DFT results

compound  symmetry  case  theory  remark  result  experiment
TiCuB  R-3m, No. 166  -  GGA-PBEsol  -  volume per atom 11 Å3/atom  -
YScGaN3  Imm2, No. 44  under an applied pressure of 2.5 GPa  GGA-PBEsol  -  m_h* (harmonic average over directions) 0.574 m_0  -
SrN6  P21/m, No. 11  +0.5% [100] uniaxial strain  PET-OMAD-S (machine-learned potential)  -  volume per atom 14 Å3/atom  -
Sr2MnBr6  R-3  -  evGW@r2SCAN  -  calculated bandgap energy 6.2 eV  -
PdAu8  I4/mmm, No. 139  -  DFT-LDA  -  electronic density of states near the Fermi level (within about 0.2 eV) 0.298 states/eV per atom  -
C40 NbSi2  P6222  -  PET-OMat-S (machine-learned potential)  -  compression modulus 171 GPa  bulk modulus 191.5 GPa (single crystal, resonant ultrasound spectroscopy)
FePtPd2  P3m1, No. 156  -  r2SCAN meta-GGA  -  electronic density of states near the Fermi level (within about 0.2 eV) 0.769 states/eV per atom; average Fermi velocity 4.327 10⁵ m/s; spin polarisation of the electronic states near the Fermi level -26.01 %; maximum local spin moment 3.167 μ_B  -
V5W3Pd4  I4mm, No. 107  I4mm ordering, 67% unlike pairs  r2SCAN+SOC  -  electronic density of states near the Fermi level (within about 0.4 eV) 0.760 states/eV per atom  -
ScGaInYN4  Pm, No. 6  -  GGA-PBEsol  -  electron band mass 0.34 m_0  -
BaCrF6  Fm-3m, No. 225  -  MACE-MPA-0 (machine-learned potential)  without LO-TO splitting  highest Γ-point phonon frequency 533 cm-1  -
pyrite IrO2  -  -  GGA-PBEsol  -  Poisson's ratio from the Hill-averaged bulk and shear moduli 0.297; polycrystalline longitudinal sound velocity 6.414 km s⁻¹; aggregate shear-wave velocity V_S 3.446 km s⁻¹; Debye temperature Θ_D from the average sound velocity 539.4 K  -
TaV2Cr4Mo  Pmmm  -  r2SCAN meta-GGA  -  Debye temperature Θ_D from the average sound velocity 411.3 K  -
Fr2PdF6  Fm-3m, No. 225  -  HSE06 hybrid DFT  -  calculated lowest direct band-gap energy E_dir 4.764 eV; G_VRH 5.70 GPa; isotropic Young's modulus in the Voigt–Reuss–Hill (VRH) scheme 15.21 GPa; elastic stiffness constant C11 23.18 GPa; elastic stiffness constant C12 11.20 GPa; elastic stiffness constant C44 5.52 GPa  -
CsI3  R-3m, No. 166  -  HSE06 hybrid DFT  -  calculated density 2.801 g/cm³; average nearest-neighbor distance 3.165 angstrom; unit-cell edge length a 6.359 angstrom; lattice parameter c 26.08 angstrom; mean first-shell distance ⟨R⟩ for the I site 2.906 angstrom  CsI3 (Pnma): density 4.47 g/cm³
Hf2IrSi2  P4/mbm  -  r2SCAN meta-GGA  -  volume per atom 16 Å3/atom  -
NdPt2Zn3  P6/mmm, No. 191  -  r2SCAN meta-GGA  -  E_f -0.8 eV/atom  -
AgZn2GaSe4  Pm, No. 6  -  vdW-DF-C09  -  volume per atom 24 Å3/atom  -
C8H22N2O20  P-1, No. 2  under an applied pressure of 3 GPa  CHGNet 0.3.0+D3(BJ) (machine-learned potential)  -  volume per atom 8 Å3/atom  C8H22N2O20 (P-1) at ambient pressure: volume 8.80 Å³/atom (100 K, diffraction)
HfGe2SiO8  Pmmn, No. 59  -  r2SCAN meta-GGA  -  calculated density 6.810 g/cm³; average nearest-neighbor distance 1.848 angstrom; unit-cell edge length a 6.242 angstrom; unit cell dimension b 6.400 angstrom; lattice parameter c 5.857 angstrom; average distance from the Ge site to its 6 nearest neighbors 1.918 angstrom  -
Co3NiAl6  Amm2  -  GGA-PBEsol  -  volume per atom 12 Å3/atom  -
TaHf2SSe5  Cm  -  r2SCAN+D3(BJ)  -  volume per atom 23 Å3/atom  -
Cr4Zn2CP  P-3m1, No. 164  -  GGA-PBEsol  -  electronic density of states near the Fermi level (within about 0.2 eV) 1.001 states/eV per atom; spin polarisation of the electronic states near the Fermi level 1.38 %; G_VRH 101.2 GPa; isotropic Young's modulus in the Voigt–Reuss–Hill (VRH) scheme 255.5 GPa; elastic stiffness constant C11 299.9 GPa; elastic stiffness constant C12 81.31 GPa  -
TiAu4  I4/m, No. 87  +2% biaxial strain parallel to (001)  EAM (force field)  -  E_strain 2.344 meV per atom; average in-plane normal stress (+ tensile, − compressive) 0.982 GPa  -
UAgAl  P63/mmc  -  GGA-PBEsol  -  net magnetization 0.9 Bohr magnetons per atom  -